Computed values

Q: What does MACE-MPA-0 (machine-learned potential) give for AsGaB₂N₄ (Pm)?
A: The shear modulus (VRH average) is 70.84 GPa, the isotropic Young's modulus in the Voigt–Reuss–Hill (VRH) scheme is 188.0 GPa, the Poisson's ratio (Voigt–Reuss–Hill average) is 0.327, the longitudinal wave velocity of the polycrystalline aggregate is 7.399 km s⁻¹, the isotropic aggregate VS is 3.752 km s⁻¹ and the elastic-constant Debye temperature TD is 598.2 K.

Task: estimate the rigid-ion Morse (force field) result for ZnO (P42/mnm).
Answer: elastic constant C44 34.83 GPa

Q: What does PET-OMat-S (machine-learned potential) give for RbN₂ (I4/mmm) (ε_biax = -0.75% in the (100) plane)?
A: The atomic volume is 23 Å3/atom.

Q: What does rVV10 give for B₂NSb (Amm2) (using the B₂NAs cell parameters)?
A: The DOS within ~0.4 eV of EF is 0.189 states/eV per atom.

Task: estimate the DFT (PBE) result for SnGe3SeSTe2 (Pm).
Answer: a-axis length 6.102 Å, b 4.117 Å, lattice parameter c 8.642 Å, mass density 5.413 g/cm^3, mean nearest-neighbour (NN) spacing 2.690 Å and lattice angle β of the conventional cell 96.77 °

In experiments on HfC (cubic, Fm-3m), the formation enthalpy is -218.8 kJ/mol (298 K).
Q: What does r2SCAN meta-GGA give for HfC (P6₃/mmc) (remark: doubtful: it includes the strain energy of another functional's geometry)?
A: The formation energy from the elements is -0.9 eV per atom.

Task: estimate the r2SCAN meta-GGA result for ZrSi₅N₈ (I4̄) (ε_biax = +1.5% in the (001) plane).
Answer: theoretical smallest direct gap 3.913 eV

Q: What does PBE+D3(BJ) give for WMo3S4Se4 (P3m1) (+3% uniaxial strain along [11-20])?
A: The atomic volume is 19 Å3/atom.

Q: What does PW91 give for Cd4SeTe3 (R-3m)?
A: The DOS within ~0.2 eV of EF is 0.353 states/eV per atom.

Q: What does DFT-LDA give for MoAsF (R3m) (+2.25% uniaxial strain along [1-100])?
A: The strain energy is 4.589 meV atom⁻¹ and the uniaxial stress (+ tensile, − compressive) is 4.216 GPa.

Task: estimate the PET-OMat-S (machine-learned potential) result for MgIn (P4/mmm) (-1% biaxial strain in the (110) plane) (remark: doubtful: it relaxed to a cell whose proportions differ from the given one's by over 8%).
Answer: min. optical phonon freq. at Γ (imag. as negative) 139.1 1/cm

Task: estimate the SCAN result for Nb₂VHfN₄ (Pmm2) (using the HfTiNb₂N₄ cell parameters).
Answer: DOS within ~0.2 eV of EF 0.429 states/eV per atom

Measurements on MnNiSb (F-43m) find a volume of 17.23 Å³/atom (diffraction).
Q: What does DFT (PBE) give for half-Heusler MnNiSb (F-43m)?
A: The atomic volume is 17 Å3/atom.

Task: estimate the r2SCAN meta-GGA result for ZnCdEu₂ (P4/mmm).
Answer: highest spin magnetic moment among all atomic sites 6.515 μB

As measured, MoWS4 (alloy, P63/mmc) at ambient pressure has a band gap of 1.4 eV (photoluminescence at ambient conditions).
Q: What does GW (G0W0@PBE) give for MoWS₄ (P6̄m2) (at 1.5 GPa)?
A: The theoretical band-gap energy is 1.1 eV.

Q: What does GLLB-SC give for Sn5O6 (P21/c) (+3.6% uniaxial strain along [001])?
A: The average electron effective mass is 0.65 m_e.